First-principles data

At the RPBE level, the (100) surface plane of Y$_2$Rh$_2$Si in Immm shows an E$_{ads}$(C) from RPBE of 2.42 eV.

According to rev-vdW-DF2, MgCd$_2$Te$_3$ in Cc has a D$_{calc}$ of 5.03 g/cm^3 and an energy above the lowest-energy combination of other phases of 2 meV atom⁻¹.

At the r2SCAN meta-GGA level, NbNi$_4$ in Imma shows an E$_{form}$ of -0.17 eV/atom.

According to r2SCAN meta-GGA, CuTi2S4 in R-3m has an E$_{form}$ of -1.34 eV/atom.

According to HSE06 hybrid DFT, Mg$_3$ZnSe$_4$ in P$\bar{4}$3m has a calculated E$_g$^dir of 3.22 eV and a calculated SOC-corrected band gap of 3.08 eV.

According to DFT (PBEsol), the (012) surface plane of YbAu$_3$ in Pmmn has an electron work function of 4.70 eV.

According to r2SCAN meta-GGA, cubic LaTiO$_3$ in Pm$\bar{3}$m has an E$_{form}$ of -3.49 eV/atom.

At the r2SCAN meta-GGA level, the (010) surface of NaLi6Au5 in Immm shows an electron work function of 2.64 eV.

According to HSE06 hybrid DFT, Ag2InBSe4 in I-4 has a calculated E$_g$^dir of 1.65 eV, a calculated SOC-corrected band gap of 1.51 eV, a D$_{calc}$ of 5.80 g/cm^3 and an energy above the lowest-energy combination of other phases of 30 meV atom⁻¹.

According to RPBE, the (01-12) surface of L11 NiCu in R-3m has an adsorption energy of intact O$_2$ (RPBE) of -0.97 eV.

At the r2SCAN meta-GGA level, the (1-10) surface of Ag16GaAl15Te8Se24 in P1 shows a surface energy σ of 0.42 J/m^2.

According to r2SCAN+rVV10, LaBiSe$_3$ in Pnma has a bulk modulus K of 49 GPa.

According to r2SCAN meta-GGA, OsSi$_7$O$_{16}$ in P1 has a D$_{calc}$ of 2.95 g/cm^3, an energy above the lowest-energy combination of other phases of 155 meV atom⁻¹ and an E$_{coh}$ of 6.21 eV/atom.

At the r2SCAN+rVV10 level, ScSbS$_3$ in Pnma shows a D$_{calc}$ of 3.80 g/cm^3, an energy above the lowest-energy combination of other phases of 1 meV atom⁻¹ and an E$_{coh}$ of 4.51 eV/atom.

According to r2SCAN meta-GGA, the (201) surface plane of Fe$_5$Pt$_3$ in Cmmm has a surface energy σ of 2.18 J/m^2.

At the r2SCAN meta-GGA level, MoAl$_5$ in P6$_3$22 (without spin polarization) shows a volume per atom of 15.1 Å^3/atom. In the lab, MoAl5 (P6322) shows a volume of 15.43 Å³/atom (diffraction).

At the r2SCAN+DMFT at 600 K with a fixed double counting, paramagnetic level, Mn$_2$FeSi in F$\bar{4}$3m (double counting: fixed, kelvin: 600) shows a DMFT-calculated electronic gap of the paramagnet of 0.0 eV.

At the r2SCAN meta-GGA level, Hf2MnSi2 in P4/mbm shows a G of 101 GPa and an E-modulus of 245 GPa.

According to r2SCAN+rVV10, Al$_5$Se$_8$ in F$\bar{4}$3m has a volume per atom of 21.6 Å^3/atom.

At the HSE06 with spin-orbit coupling where it matters, at 300 K level, BaCu$_2$S$_2$ in I4/mmm shows a density of states effective mass of holes calculated with the HSE06 hybrid functional of 2.34 m₀.

According to r2SCAN meta-GGA, FeRh4Ge2 in I4/mmm has a G of 62 GPa and an E-modulus of 168 GPa.

According to r2SCAN+rVV10, Ga$_2$BiAs in I$\bar{4}$2d has a {001} Wulff area fraction of 0.0 %.

According to r2SCAN+rVV10, Ta$_2$Ni$_3$S$_8$ in Pbam has a volume per atom of 18.2 Å^3/atom. In experiments on it, the volume is 18.10 Å³/atom (diffraction).

At the r2SCAN meta-GGA level, Al$_2$SiTe in C2/m shows a bulk modulus K of 27 GPa.

At the r2SCAN+rVV10 level, the (11-20) surface of MgAlAsTe in R3m shows a valence band maximum below the vacuum level of 5.36 eV.

At the r2SCAN+rVV10 level, CuPtAsSe2 in Cmc21 shows a volume per atom of 19.2 Å^3/atom.

At the HSE06 hybrid DFT level, CoTiO3 in R-3 shows a volume per atom of 10.3 Å^3/atom. In the lab, CoTiO3 (R-3) shows a volume of 10.31 Å³/atom (diffraction).

At the r2SCAN meta-GGA level, Zn2Mo3O8 in P63mc shows an energy of the self-trapped electron level below the conduction band edge of 0.83 eV and an energy gain on self-trapping of an excess electron of 0.37 eV.

According to r2SCAN+rVV10, Rb$_2$(SH)Br in P2$_1$/m has a G of 6 GPa and an E-modulus of 17 GPa.

At the r2SCAN meta-GGA level, γ-PbGe$_4$O$_9$ shows a calculated energy gap of 4.34 eV.

According to r2SCAN meta-GGA, ZrNb2Al4 in I4/mmm has a bulk modulus K of 137 GPa.

At the r2SCAN meta-GGA level, Hf$_{24}$Ge$_{15}$Bi in Imm2 shows a magnetic moment of 0.00 μB/atom.